First-principles data

Formula	Space group	Functional	K_0 [GPa]	expt.
C18H24N4O8S2	P-1	r2SCAN+rVV10	16	-
BiCSiY4	Cmcm, No. 63	r²SCAN	74	-
AgAl2V	P4/mmm, No. 123	r²SCAN	120	-
Sc3Zr	Imm2, No. 44	r²SCAN	65	-
GeLa2Ru3	R-3m, No. 166	r²SCAN	136	-
Ca3PdPt2	Cmmm, No. 65	r²SCAN	73	-
CoSi2Ti2	C2/m, No. 12	r²SCAN	167	-
Cu2Te3Y	C2/m, No. 12	r2SCAN+rVV10	38	-
GaInLaMg2	I4mm, No. 107	r²SCAN	55	-
AsC3Ti4	P63/mmc, No. 194	r²SCAN	214	-
Hf3NiRh2Ga3	P-62m	r²SCAN	168	-
AlLaO8P2	P-3, No. 147	r²SCAN	76	-
Ba3O6RhSr	R-3c, No. 167	r²SCAN	96	-
PdRhSr6	Amm2, No. 38	r2SCAN+rVV10	21	-
InSnTe	R-3m, No. 166	r2SCAN+rVV10	27	-
Bi2Ti4W	I4/mcm, No. 140	r²SCAN	77	-
Au2Mg4Zn	R-3m, No. 166	r²SCAN	69	-
BaO8P2V	P-1, No. 2	r2SCAN+U	42	-
CoPd2Te6	P-31m, No. 162	r2SCAN+rVV10	62	-
Ga3RuSr	C2/m, No. 12	r²SCAN	86	-
Ir2LaNi	R-3m, No. 166	r²SCAN	185	-
Al2BFe6	P-62m, No. 189	r²SCAN	153	-
Au2CuMg	P4/mmm, No. 123	r²SCAN	122	-
MnNiSe4	P2/m, No. 10	r2SCAN+rVV10	47	-
Ti6MnIn2	P-62m	r²SCAN	99	-
B6Ba3O16Si2	P-1, No. 2	r²SCAN	87	-
Fe2C	Pnnm	r²SCAN	238	-
Ag5Sr5Zn2	C2/m, No. 12	r²SCAN	34	-
CoRh2Ru	P4/mmm, No. 123	r²SCAN	257	-
NbAs	P63/mmc	r²SCAN	166	NbAs (tetragonal, I41md): bulk modulus = 180 GPa (high-pressure XRD)
Cu3FeZn4	P4/mmm, No. 123	r²SCAN	134	-
SrLa4Se5	C2/m	r2SCAN+rVV10	69	-